DFT results

When B2 MnPd is calculated with r2SCAN (remark: not the ground state), the magnetic moment is 2.28 μB/atom.
We ran PBE+U on In3Co3V2O14 in Cm and found that its largest spin moment on one atom is 2.990 μB.
When Au8Ag3 in C2/m is calculated with LDA, the density of states within about 0.4 eV of the Fermi level is 0.276 states/eV per atom.
We ran HSE06 on Cs2KTbCl6 in Fm-3m and found that its magnetic moment is 0.60 μB/atom.
We ran PBEsol on Nb3Ir in Pm-3n (+1% uniaxial strain along [111]) and found that its density of states within about 0.2 eV of the Fermi level is 0.677 states/eV per atom, its energy relative to the unstrained cell is 1.125 meV/atom and its uniaxial stress, positive in tension is 2.252 GPa.
When SrTaO3 in I4/mcm is calculated with AM05, the density of states within about 0.4 eV of the Fermi level is 0.238 states/eV per atom.
We ran PBEsol+DMFT on V4MnIr5 in P4/mmm and found that its largest lasting moment of a d shell in the paramagnet is 1.792 μB, its largest instantaneous moment of a d shell is 2.634 μB and its mass enhancement of the quasiparticles is 1.768.
In experiments on unstrained Pt3Ag (Pm-3m), the volume is 14.83 Å³/atom (diffraction). We ran PBEsol on L12 Pt3Ag in Pm-3m (+0.5% uniaxial strain along [110]) and found that its volume is 15.3 Å³/atom.
When Bi2O2Te in I4/mmm (+1.6% biaxial strain in the (100) plane) is calculated with SCAN+rVV10, the density of states within about 0.2 eV of the Fermi level is 0.050 states/eV per atom, the energy relative to the unstrained cell is 3.576 meV/atom and the mean in-plane stress, positive in tension is 1.937 GPa.
When MnPt7Si2 in I4/mmm (-1% uniaxial strain along [001]) is calculated with SOGGA, the calculated band gap is 0.00 eV.
When Ta4ZrC4 in I4/m is calculated with PBEsol, the volume is 12.4 Å³/atom.
We ran PBEsol on Rb2AuCuTe2 in C2/m and found that its bulk modulus is 14 GPa.
When CaGe4O4 in I41/amd is calculated with BEEF-vdW (remark: doubtful: it relaxed to a cell whose proportions differ from the given one's by over 8%), the formation energy is -0.86 eV/atom.
When Sr2B2O5 in Immm is calculated with LDA, the hole mass (harmonic mean over directions) is 1.643 m_e.
When PtCuNi2Al4 in Amm2 is calculated with MACE-MPA-0 (machine-learned potential) (remark: doubtful: it relaxed to a cell whose proportions differ from the given one's by over 8%), the formation energy is -0.61 eV/atom.
As measured, SrCrF6 (R-3m) has a volume of 12.52 Å³/atom (diffraction). We ran MS-B86bl on SrCrF6 in Fm-3m and found that its volume is 19.9 Å³/atom.
We ran RS-DDH on SnC2O4 in C2/c (-1.5% biaxial strain in the (001) plane) and found that its calculated band gap is 4.57 eV.
When LiHf2Cl6 in P-31m (at 1 GPa) is calculated with OFR2, the density of states within about 0.2 eV of the Fermi level is 0.769 states/eV per atom.
When LiNbPt2 in P4/mmm (-1% biaxial strain in the (001) plane) is calculated with HSE06, the calculated band gap is 0.00 eV.
When Ge2SbTe2Se in Pm is calculated with HSE06, the calculated band gap is 0.00 eV.
We ran MACE-MPA-0 (machine-learned potential) on Ir2Ni4Sn2C in P4/mmm and found that its formation energy is -0.07 eV/atom.
When BiAs7O12 in P1 is calculated with HSE06+D3(BJ) (remark: doubtful), the hole mass (harmonic mean over directions) is 2.140 m_e.
When ordered Al0.5In0.5Bi2Se4 in P2/m (-1% uniaxial strain along [100]) is calculated with r2SCAN-L, the density of states within about 0.4 eV of the Fermi level is 0.374 states/eV per atom.
When C2H4N2O2 in P21/c (at 3 GPa) is calculated with HSE06+D3, the calculated smallest direct gap is 4.793 eV and the hole mass (harmonic mean over directions) is 2.303 m_e.
We ran PBEsol on NaCdCO3F in P-6m2 and found that its electron effective mass is 0.43 m_e.
We ran r2SCAN+D3(BJ)-ATM on C7H5NO5 in P-1 and found that its calculated smallest direct gap is 2.758 eV.
When TaCo2Al5 in I4/mmm is calculated with EAM (force field) (remark: doubtful: it relaxed to a cell whose proportions differ from the given one's by over 8%), the shear modulus (Hill average) is 29.59 GPa, the Young's modulus (Hill average) is 82.16 GPa, the elastic constant C11 is 150.7 GPa, the elastic constant C12 is 129.0 GPa, the elastic constant C13 is 115.9 GPa and the elastic constant C33 is 118.2 GPa.
When HfPd4Al3 in R-3m (-3% biaxial strain in the (0001) plane) is calculated with SCAN, the density of states within about 0.2 eV of the Fermi level is 0.499 states/eV per atom.
We ran OFR2 on Ba3Al2Ge2 in Immm and found that its density of states within about 0.2 eV of the Fermi level is 0.424 states/eV per atom.
When Lu4FeMg3 in P4/mmm is calculated with GAM (remark: doubtful: it relaxed to a cell whose proportions differ from the given one's by over 8%), the density of states within about 0.2 eV of the Fermi level is 0.806 states/eV per atom.
When CaInAlSe4 in I-4 (-2% biaxial strain in the (100) plane) is calculated with HSE06, the lattice constant c is 9.312 Å, the density is 4.055 g/cm³, the mean distance to the nearest neighbour is 2.482 Å, the shortest distance from In to its first shell of neighbours is 2.576 Å, the longest distance from In to its first shell of neighbours is 2.582 Å and the strain normal to the (100) plane is 1.461 %.
When HfCrN in P4/nmm (+2% uniaxial strain along [001]) is calculated with PBEsol, the calculated band gap is 0.00 eV.